Simulation summary

1. Zn2STe (P3m1), under uniaxial strain of +2% in the [11-20] direction: HSE theoretical minimum vertical band gap 1.252 eV, elastic strain energy 2.151 meV atom⁻¹, σ (uniaxial, tension positive) 1.399 GPa
2. Y2Se2Te (Immm): GLLB-SC theoretical band gap 2.9 eV
3. InGa3P2As2 (P-4m2): GGA-PBEsol B0 72 GPa
4. KB3S5 (P1), under uniaxial strain of +2.4% in the [010] direction: HSE lowest ω_opt(Γ) (< 0 if imaginary) 60.38 1/cm
5. Ta2NbIr (P42/mmc): SevenNet-l3i5 (machine-learned potential) mean atomic volume 17 Å³/atom
6. hexagonal WC, under uniaxial strain of +2.4% in the [0001] direction: DFT-LDA mean atomic volume 10 Å³/atom; vs experimental value: unstrained WC (P-6m2): volume = 10.32 Å³/atom (diffraction)
7. LiTaO3 (C2/m): r²SCAN (remark: doubtful: two programs disagree under PBEsol) unit cell dimension b 8.352 angstrom, ∠(a, c) of the conventional cell 91.55 deg
8. Hg2Ag3 (C2/m): DFT-LDA mean atomic volume 17 Å³/atom
9. Al2In2PAsSb2 (Cm), -1% uniaxial strain along [100]: HSE unit cell dimension a 14.13 angstrom, unit cell dimension b 4.283 angstrom, c 7.451 angstrom, crystallographic density Dx 4.728 g/cm3, average nearest-neighbour interatomic distance 2.536 angstrom, shortest In–neighbor distance in the first coordination shell 2.548 angstrom
10. Co2NbSi2 (I4/mmm), biaxially strained by +0.8% in the (100) plane: HSE mean atomic volume 13 Å³/atom
11. AuMgBi (P3m1): GGA-PBEsol second-order elastic constant C13 46.42 GPa, second-order elastic constant C33 44.34 GPa, second-order elastic constant C44 7.08 GPa, polycrystalline Poisson's ratio ν (Hill average) 0.418, aggregate compressional wave velocity VP 2.389 km/s, vt (polycrystal) 0.894 km/s
12. Ti4Mn (I4/m): SevenNet-l3i5 (machine-learned potential) mean atomic volume 16 Å³/atom
13. Sc2GeSi2 (P4/mbm): HSE (remark: doubtful: it includes the strain energy of another functional's geometry) formation enthalpy -0.6 eV per atom
14. Ba3N2 (R-3c): HSE theoretical minimum vertical band gap 0.759 eV
15. NbAuAl (P63/mmc): MS2 mean atomic volume 17 Å³/atom
16. MgZnSn2As4 (I-4), +1% biaxial strain in the (100) plane: PET-OMat-S (machine-learned potential) lowest ω_opt(Γ) (< 0 if imaginary) 58.94 1/cm
17. TaMo6 (R-3m), biaxially strained by +1% in the (0001) plane: r²SCAN (remark: without LO-TO splitting) maximum zone-center phonon frequency (no LO-TO splitting) 235 1/cm
18. CdGa4As4Te (R3m): HSE theoretical minimum vertical band gap 0.457 eV
19. RbCN (Pmmn): AK13 CBM effective mass 1.83 mₑ
20. Al5N2As3 (I-4m2): r²SCAN theoretical minimum vertical band gap 1.832 eV
21. Al8As5Sb3 (R3m): r²SCAN mean atomic volume 25 Å³/atom
22. Au2SnGeTe4 (Fmm2): PBEsol+D3(BJ) average DOS within approximately ±0.2 eV of the Fermi level 0.195 states/eV per atom
23. LuCuSe2 (R-3m): rev-vdW-DF2 theoretical band gap 1.4 eV
24. ScIn2GaN4 (C2/m), biaxially strained by +1.5% in the (010) plane: GGA-PBEsol mean atomic volume 12 Å³/atom